[r²SCAN] InGa₂Al₂N₅ [No. 44] (remark: without LO-TO splitting): highest phonon wavenumber at q = 0 (without LO–TO splitting) = 768 cm^-1
[HSEsol+SOC] La2CdCuSi2 [P-6m2]: atomic volume = 22.6 A^3/atom
[r²SCAN] Li₂Cu [No. 123]: DOS within ~0.2 eV of E_F = 0.332 states/eV per atom, unscreened plasma energy averaged over polarisation directions = 7.010 eV, ħω_p,ab = 7.635 eV, Drude plasma frequency for light polarized along c = 5.555 eV, ⟨ρλ⟩ (orientational average) = 9.351 10⁻¹⁶ Ω m², (ρλ)_ab = 8.100 10⁻¹⁶ Ω m²
[r²SCAN] LiY₂AuO₂Te₂ [No. 115], on the lattice of LiLa2AuO2Te2: nearest-neighbor distance averaged over all atoms = 2.592 angstrom, mean distance d_avg of the 4 nearest atoms from the Y site = 2.326 angstrom
[PET-MAD-S 1.6 (machine-learned potential)] Mg₂SeTe [No. 166]: formation energy = -1.20 eV/atom
[HISS] Al₃GaC₂O₂ [No. 42]: G_VRH = 103.3 GPa, modulus of elasticity (Hill average) = 255.9 GPa, highest Γ-point phonon frequency of the simulation cell = 853.7 cm^-1, energy of mixing ΔE_mix (reference states: Al₂CO and Ga₂CO, both in space group P4̄m2) = -13.13 meV atom⁻¹, Voigt-Reuss-Hill Poisson ratio ν_VRH = 0.238, polycrystalline longitudinal elastic wave velocity v_l = 8.866 km/s
[SCAN+rVV10] ZnPb₄S₂Te₃ [No. 160] (remark: doubtful: it includes the strain energy of another functional's geometry): formation energy = -0.30 eV/atom
[WC] Mg₆Ga₂N [No. 225]: DOS within ~0.2 eV of E_F = 0.438 states/eV per atom
[SevenNet-0 (machine-learned potential)] MgRuO₄ [No. 30], +1.6% biaxial strain in the (001) plane: energy difference ΔE with respect to the unstrained lattice = 2.972 meV atom⁻¹, avg. in-plane stress (+ = tension) = 2.659 GPa
[LDA] discandium carbide [No. 164], -0.5% biaxial strain in the (0001) plane: DOS within ~0.2 eV of E_F = 0.936 states/eV per atom, average v_F = 2.065 10⁵ m/s
[LC-ωPBE] rubidium auride [No. 225]: atomic volume = 44.6 A^3/atom [expt.: RbAu (Pm-3m): volume = 34.64 Å³/atom (diffraction)]
[HSE] W₂CrFe [No. 225]: formation energy = 0.42 eV/atom
[rVV10] In2TeSe [P-6m2]: atomic volume = 33.7 A^3/atom
[r²SCAN] Sc₃Ir₂Ag [No. 123]: crystal density = 9.804 g/cm³, nearest-neighbor distance averaged over all atoms = 2.806 angstrom, lattice parameter a = 3.178 angstrom, lattice parameter c = 10.52 angstrom, mean distance d_avg of the 14 nearest atoms from the Sc site = 3.039 angstrom
[rVV10] ZrW2S5Se [Cm], +0.75% biaxial strain in the (001) plane: frequency of the lowest Γ-point optical mode (negative values denote imaginary frequencies) = 52.30 cm^-1
[GGA-PBEsol] Au₆P₃Te₂Se [No. 8]: formation energy = 0.07 eV/atom
[AM05] MoPt2Zn [P4/mmm]: frequency of the lowest Γ-point optical mode (negative values denote imaginary frequencies) = 94.86 cm^-1
[OFR2] Cs2KAgF6 [Fm-3m] (remark: doubtful: a missing or small moment may come from starting with too little spin, or none): DOS within ~0.2 eV of E_F = 1.029 states/eV per atom
[HSE] Pt₂AuZn₃ [No. 123] (remark: without LO-TO splitting): highest phonon wavenumber at q = 0 (without LO–TO splitting) = 209 cm^-1
[LDA] CrB-type vanadium monoboride, -2.4% uniaxial strain along [010]: DOS within ~0.2 eV of E_F = 0.296 states/eV per atom, average v_F = 3.894 10⁵ m/s
[HSE] InGa₄Sb₅ [No. 82]: calculated smallest direct gap = 0.633 eV
[MACE-MPA-0 (machine-learned potential)] Zn₇Se₆Te [No. 160]: bulk modulus K = 54 GPa
[LDA] In₅As₂Sb₃ [No. 44]: atomic volume = 31.2 A^3/atom
[GGA-PBEsol] hafnium(IV) silicate [No. 109]: atomic volume = 10.1 A^3/atom [expt.: HfSiO4 (I41/amd): volume = 10.73 Å³/atom (diffraction)]